tetragonal Sr₄SnTe₅ (I4/mmm); DD-RSH-CAM; calculated band gap 1.21 eV
Sc4CS3 (I4/mmm); N12; calculated band gap 0.00 eV
SbN2F5 (Immm); r2SCAN+D3(BJ); calculated band gap 5.19 eV
tetragonal Mg₃GeS₄ (I4̄2m), in the unit cell of Mg₃GeSe₄; DD-r2SCANH; calculated band gap 2.99 eV
monoclinic Ge₆S₅Te (C2/m); HSE06; calculated band gap 0.30 eV
rhombohedral BiAlO₃ (R3c), under +2.25% shear between [11̄00] and [112̄0]; HSE06; calculated band gap 4.01 eV
rhombohedral CsO₃Br (R3m); PBEsol; calculated band gap 3.92 eV
tetragonal BaAg₂Te₂ (I4/mmm); r2SCANh; calculated band gap 1.57 eV
tetragonal NiCu₄ (I4/m), in the unit cell of TiCu₄; r2SCAN+rVV10; calculated band gap 0.00 eV; vs experimental value: unstrained Cu0.8Ni0.2 (alloy): band gap = 0 eV (metallic, no gap)
tetragonal MgSc₂InN (P4/mmm); HSE06; calculated band gap 0.00 eV
tetragonal BaNi₂P₂ (I4/mmm), (001) biaxial strain, ε = +2.4%; r²SCAN; calculated band gap 0.00 eV; vs experimental value: unstrained BaNi2P2 (I4/mmm): band gap = 0 eV (a metal, no gap)
ScAu4In (Cmmm), on the lattice of YAu4In; HSE03; calculated band gap 0.00 eV
trigonal BTe (P3̄m1); PBEsol0; calculated band gap 2.77 eV
tetragonal ordered Mg₀.₅Zn₀.₅O (P4̄m2), +1% [001] uniaxial strain; BLYP; calculated band gap 1.98 eV; vs experimental value: Mg0.5Zn0.5O (alloy, P63mc): band gap = 4.5 eV (film)
rhombohedral B₄PBiSb₂ (R3m); HSE06; calculated band gap 0.79 eV
SrMgPdGe2 (F222); r2SCAN+rVV10; calculated band gap 0.00 eV